When ordered MoS0.5Se1.5 [No. 187] (ε_biax = -1.5% in the (0001) plane) is calculated with GFN1-xTB (tight binding) (remark: doubtful: it relaxed to a cell whose proportions differ from the given one's by over 8%), the average volume per atom is 19.1 A^3/atom. When HfTiCN [No. 156] is calculated with PBE, the average volume per atom is 11.1 A^3/atom. We ran MACE-MPA-0 (machine-learned potential) on ordered Sc0.375In0.25Al0.375N [No. 8] and found that its average volume per atom is 10.8 A^3/atom. We ran PBEsol on perovskite Ti3AlC and found that its average volume per atom is 14.2 A^3/atom. We ran PBE+U on SrCaZr2O6 [Cmmm] and found that its average volume per atom is 13.8 A^3/atom. When TiCuAl intermetallic [No. 107] is calculated with PBEsol, the average volume per atom is 14.1 A^3/atom. We ran PBE+D3(BJ) on tin platinum sulfide (SnPtS4) [No. 10] and found that its average volume per atom is 20.0 A^3/atom. We ran PBEsol on B2 YIr [Pm-3m] and found that its average volume per atom is 19.3 A^3/atom. In the lab, it shows a volume of 19.65 Å³/atom (diffraction).